DFT results

| Compound | Space group | System | Functional | Remark | Result | experimental value |
|---|---|---|---|---|---|---|
| In3Ga21Te10Br2S12 | P3 | short dopant–dopant distance | rVV10 | doubtful | energy of the pair relative to the two isolated defects 0.342 eV | - |
| Hf2NbWC4 | P-1 | Mn substituting for Nb, 1 in 4 | BEEF-vdW | doubtful: the run may have ended in a false, metastable or unconverged electronic or spin state | average DOS within approximately ±0.4 eV of the Fermi level 0.384 states/eV per atom; total spin magnetic moment of the cell 0.000 μB; largest atomic spin magnetic moment 0.002 μB | - |
| ceria (CeO2) | - | (311) facet, film 9.8 angstroms in thickness | r2SCAN | - | IP 5.48 eV | CeO2 (Fm-3m): ionisation energy 7.6 eV (film, (100) face, photoelectron spectroscopy) |
| Hg3ZnSe2Te2 | R3m | (11-20) facet, film 6.6 angstroms in thickness | HISS | - | calculated electronic band gap 1.87 eV | - |